Computed values

1. intermetallic Sc₃Pd₂Al₄ [P-6]: PET-OMAD-S (machine-learned potential) average volume per atom 17.6 Å3/atom
2. ScTlS₂O₈ [P-3m1]: rSCAN calculated smallest valence-to-conduction band gap at the same k-point 4.804 eV
3. calcium lead bromide (CaPb₂Br₆) [R-3m]: DFT-HSE06 (remark: doubtful) harmonic average of the effective mass of holes over crystal directions 1.241 m0
4. manganese cobalt germanide (Mn₂CoGe) [P4/mmm]: BEEF-vdW total magnetic moment per atom 1.44 Bohr magnetons per atom [experimental value: Mn2CoGe (F-43m): saturation moment per atom 0.7475 μB (polycrystal, 5 K, SQUID)]
5. vacancy-ordered double perovskite cesium hexaiodotellurate: DFT-r2SCAN (remark: without LO-TO splitting) highest Γ-point phonon frequency 156 cm^-1
6. intermetallic VMnAl₂ [P4/mmm]: DFT-r2SCAN total magnetic moment per atom 0.83 Bohr magnetons per atom
7. Zr3TaNb8 [R3m]: DFT-r2SCAN calculated density 8.410 g/cm³, average nearest-neighbor distance 2.888 Å, lattice constant a 5.502 Å, c-axis length 27.07 Å, avg. NN distance at the Nb site (6 neighbors) 2.755 Å
8. intermetallic Mg₂Pt₂Ga [Immm]: rSCAN (remark: doubtful: it includes the strain energy of another functional's geometry) ΔEf -0.84 eV atom⁻¹